Q: What does DFT (r2SCAN) give for LaVO4 (Pbcn)?
A: The B0 is 113 GPa.
When LaVO4 (P21/c) is measured, the bulk modulus is 106 GPa (equation of state).

Task: estimate the DFT (r2SCAN) result for the (211) surface of Sr3PbGa8S16 (Fddd).
Answer: VBM depth below vacuum 5.61 eV

Q: What does DFT (r2SCAN) give for Hf2 Li6 Mg1 N8 Zr2 (R-3m)?
A: The E_f is -1.39 eV atom⁻¹.

Task: estimate the hybrid DFT (HSE06) result for Os1 Ru1 Te4 (P21212).
Answer: calculated band gap 1.12 eV

Q: What does DFT (r2SCAN) give for NiZnSi (F-43m)?
A: The total magnetic moment per atom is 0.00 μB/atom.

Q: What does DFT (r2SCAN) give for Pt9 Rh3 Y4 (R-3)?
A: The crystal density is 13.96 g/cm^3, the decomposition energy ΔEd (compound minus competing phases) is 31 meV atom⁻¹, the cohesive energy of the solid is 6.17 eV atom⁻¹ and the N(EF) is 0.74 per eV per atom.

Q: What does DFT (r2SCAN) give for a (111)-oriented In1 Ir1 Sn1 surface (F-43m) (remark: on the In side of (111), next to Ir)?
A: The DFT-r2SCAN energy of side-by-side H2 dissociation products is -0.68 eV.

Q: What does DFT (r2SCAN) give for Ho1 Nd1 O4 Si1 Te1 (Pbcm)?
A: The cell volume per atom is 15.2 A^3/atom.

Q: What does r2SCAN+rVV10 give for a (10-10)-oriented As1 B1 surface (P63mc)?
A: The E_surf is 1.83 J/m^2.

Q: What does r2SCAN+rVV10 give for a (0001)-oriented K1 La2 Te3 surface (P63/mmc)?
A: The work function is 1.00 eV.

Task: estimate the hybrid DFT (HSE06) result for Zn3MoN4 (Pnma).
Answer: total magnetic moment per atom 0.00 μB/atom

Q: What does hybrid DFT (HSE06) give for Hf3 N4 (Imma)?
A: The calculated band gap is 1.88 eV.
Experimentally, Hf3 N4 (cubic (c-Hf3 N4), I-43d) has a band gap of 1.8 eV.

Task: estimate the DFT (r2SCAN) result for Sc3Ge6SbTe12 (P-1).
Answer: total magnetic moment per atom 0.00 μB/atom

Q: What does DFT (r2SCAN) give for a (110)-oriented Ag1 F7 Fe2 surface (P-1)?
A: The E_surf is 0.45 J/m^2.

Q: What does DFT (r2SCAN) give for Cu1 Na1 O6 P2 (C2/c)?
A: The calculated band gap is 2.48 eV.

Task: estimate the DFT (r2SCAN) result for N4 Si2 Ta1 (P63/mmc).
Answer: E_f -1.19 eV atom⁻¹

Task: estimate the DFT (r2SCAN) result for Fe1 Mn2 N3 (I4/mmm).
Answer: shear modulus μ 117 GPa and Young's modulus 295 GPa

Q: What does r2SCAN+U+rVV10 give for Ba2 F6 Ni1 (P-3m1)?
A: The shear modulus μ is 41 GPa and the Young's modulus is 106 GPa.

Task: estimate the RPBE result for a (100)-oriented Ga3 Rh10 Ti7 surface (C2/m).
Answer: CO adsorption energy using the revised PBE functional of Hammer, Hansen and Nørskov -1.37 eV

Task: estimate the r2SCAN+rVV10 result for O3 Rb2 Sn2 (R-3m).
Answer: shear modulus μ 24 GPa and Young's modulus 59 GPa

Q: What does DFT (r2SCAN) give for Al3 Cu2 Mg1 P1 S5 (P-4m2)?
A: The crystal density is 3.03 g/cm^3, the decomposition energy ΔEd (compound minus competing phases) is 25 meV atom⁻¹ and the cohesive energy of the solid is 4.23 eV atom⁻¹.

Task: estimate the r2SCAN's bands and phonons, by Fröhlich's formula result for C3 Ga1 N1 Si3 (R3m).
Answer: Fröhlich polaron coupling constant for the carrier type with stronger coupling, using phonons from r2SCAN 0.7

Task: estimate the GW (G0W0@r2SCAN) result for Mg2SiS4 (Fd-3m).
Answer: calculated band gap 3.04 eV

Q: What does DFT (r2SCAN) give for C1 Si1 (Cmc21)?
A: The crystal density is 3.15 g/cm^3, the decomposition energy ΔEd (compound minus competing phases) is 64 meV atom⁻¹ and the cohesive energy of the solid is 6.38 eV atom⁻¹.
In the lab, C1 Si1 (hexagonal, P63mc) shows a density of 3.2 g/cm³ (300 K). In the lab, C1 Si1 (β, F-43m) shows a cohesive energy of 1227 kJ/mol (0 K, from formation enthalpies).